Computed values

Within r²SCAN, monoclinic MnHfO₄ [P2/c] (remark: not the ground state) is found to have an atomic volume of 10.2 Å³ per atom.
orthorhombic Au₈Sc₃Hf₃ [Amm2] was studied in r²SCAN, where its atomic volume equals 19.0 Å³ per atom.
rhombohedral PbTi₂N [R-3m] was studied in r²SCAN, where its atomic volume equals 15.3 Å³ per atom.
Within r²SCAN, triclinic LiPtLa₂In₂Mg₂ [P1] is found to have an atomic volume of 23.9 Å³ per atom.
tetragonal Cu₄PbBa₃Te₈ [I4mm] was studied in r²SCAN, where its atomic volume equals 30.7 Å³ per atom.
Within r²SCAN, monoclinic In₂Pd₂ZnAu [Cm] is found to have an atomic volume of 17.2 Å³ per atom.
Nb8Ni3Pt [C2/m] was studied in MACE-MPA-0 (machine-learned potential), where its atomic volume equals 16.1 Å³ per atom.
V3WC4 [Fmm2] was studied in GGA-PBEsol, where its atomic volume equals 9.4 Å³ per atom.
Within r²SCAN, rhombohedral ZnAgPdBa [R3m] is found to have an atomic volume of 24.8 Å³ per atom.
monoclinic ScCl₂Br [C2/m] was studied in PET-MAD-S 1.6+D3(BJ) (machine-learned potential), where its atomic volume equals 27.4 Å³ per atom.
Within PET-OMAD-S (machine-learned potential), monoclinic Hg₈Be₂Se₆Te₃S [C2] is found to have an atomic volume of 27.4 Å³ per atom.
trigonal InSbSe₃ [P3m1] was studied in r2SCAN+D3(BJ), where its atomic volume equals 26.4 Å³ per atom.
Within GGA-PBEsol, tetragonal Zr₄GeSi [P4/mcc] is found to have an atomic volume of 19.1 Å³ per atom.
Within r²SCAN, orthorhombic In₂Ba₃Ge₂ [Immm] is found to have an atomic volume of 34.6 Å³ per atom.
Within PET-OMat-S (machine-learned potential), tetragonal CoFe₄Zr₅ [P4/mmm] is found to have an atomic volume of 16.0 Å³ per atom.
monoclinic V₂SrO₆ [C2/m] was studied in r²SCAN, where its atomic volume equals 13.1 Å³ per atom. In the lab, V2SrO6 (Pnma) shows a volume of 12.49 Å³/atom (diffraction).